Simulation summary

AuZnIn (space group F-43m, #216)
functional: PET-OMAD-S (machine-learned potential)
average volume per atom: 20.5 A^3/atom

yttrium orthoaluminate (YAlO₃) (space group Imma, #74)
functional: r2SCAN+D3(BJ)-ATM
average volume per atom: 10.1 A^3/atom
experiment: YAlO3 (P63/mmc): volume = 12.34 Å³/atom (diffraction)

lanthanum silver oxysulfide (LaAgOS) (space group Cmme, #67)
functional: DFT (PBEsol)
average volume per atom: 18.9 A^3/atom
experiment: LaAgOS (P4/nmm): volume = 18.74 Å³/atom (diffraction)

BaSr₃Zn₂ (space group P4mm, #99)
functional: BEEF-vdW
average volume per atom: 39.7 A^3/atom

wurtzite boron phosphide
functional: optB86b-vdW
average volume per atom: 11.7 A^3/atom
experiment: BP (F-43m): volume = 11.77 Å³/atom (diffraction)

Y₂Co₂Ga (space group Immm, #71)
functional: HSE06 hybrid DFT
average volume per atom: 18.2 A^3/atom

ZrSSe (space group P3m1, #156), under biaxial strain of +3% in the (0001) plane
functional: r2SCAN+D3(BJ)
average volume per atom: 25.2 A^3/atom

Cs₂ThSnS₄ (space group P2/m, #10)
functional: SevenNet-0 (machine-learned potential)
average volume per atom: 32.5 A^3/atom